Task: estimate the SevenNet-l3i5 (machine-learned potential) result for wurtzite gallium monophosphide in P6_3mc, No. 186 (+1.8% shear strain between [0001] and [11-20]).
Answer: strain energy 0.692 meV atom⁻¹ and shear stress σs 0.589 GPa

Q: What does r²SCAN give for rhombohedral Sr3YSi8 in R32, No. 155?
A: The ΔEf is -0.39 eV per atom.

Q: What does LAK give for rhombohedral SbFeNAs in R3m, No. 160 (remark: doubtful)?
A: The DOS near EF (about ±0.2 eV) is 0.515 states/eV per atom and the average Fermi velocity is 6.577 10⁵ m/s.

Task: estimate the GGA-PBE result for orthorhombic ordered In0.5Al0.5As0.5P0.5 in Pmm2, No. 25.
Answer: calculated smallest direct gap 1.105 eV

Task: estimate the PBE+U result for NaBe3NiF9 in P-6c2.
Answer: magnetic moment per atom 0.14 μB per atom

Task: estimate the GGA-PBE result for BaAg2TiSe4 in I222 (-1% biaxial strain in the (010) plane).
Answer: calculated smallest direct gap 0.282 eV

Q: What does PBE+D3(BJ) give for monoclinic W2MoReS8 in Cm, No. 8 (+2% biaxial strain in the (100) plane, other dimensions held)?
A: The mean nearest-neighbour distance is 2.405 Å, the shortest Mo–X distance (X in the first shell) is 2.415 Å and the longest Mo bond length in the first coordination shell is 2.424 Å.

Q: What does LAK give for beta-tin(II) selenide (+1.5% biaxial strain in the (010) plane) (remark: doubtful)?
A: The effective mass of electrons is 0.22 mₑ.

Task: estimate the PBE0 result for tetragonal ScBiO2Te in I4mm, No. 107.
Answer: calculated smallest direct gap 3.080 eV

Q: What does GGA-PBE give for vacancy-ordered double perovskite cesium hexaiodohafnate (+2% biaxial strain in the (110) plane)?
A: The V/N is 50.1 A^3/atom.
In the lab, unstrained Cs2HfI6 (Fm-3m) shows a volume of 43.46 Å³/atom (diffraction).

Task: estimate the GW (G0W0@PBE) result for orthorhombic ordered Sn0.5Si0.5O2 in Cmmm, No. 65.
Answer: calculated bandgap energy 4.14 eV

Task: estimate the MS2 result for trigonal PbReSe4 in P3m1, No. 156 (at 1.5 GPa).
Answer: magnetic moment per atom 0.13 μB per atom

Task: estimate the r²SCAN result for cubic Hg2AuBi in F-43m, No. 216.
Answer: DOS near EF (about ±0.2 eV) 0.520 states/eV per atom and average Fermi velocity 8.150 10⁵ m/s

Q: What does MACE-MPA-0 (machine-learned potential) give for alpha-quartz germanium oxide in P3_221, No. 154?
A: The V/N is 14.4 A^3/atom.
In the lab, GeO2 (P3221) shows a volume of 13.54 Å³/atom (298 K, diffraction).

Task: estimate the GGA-PBEsol result for rhombohedral ordered Na0.75Li0.25Cl0.75I0.25 in R3m, No. 160 (-1% biaxial strain in the (0001) plane).
Answer: out-of-plane strain ε⊥ for the (0001) orientation 0.801 %

Task: estimate the GGA-PBEsol result for tetragonal SrCa6Sn in P4/mmm, No. 123.
Answer: ΔEf -0.19 eV per atom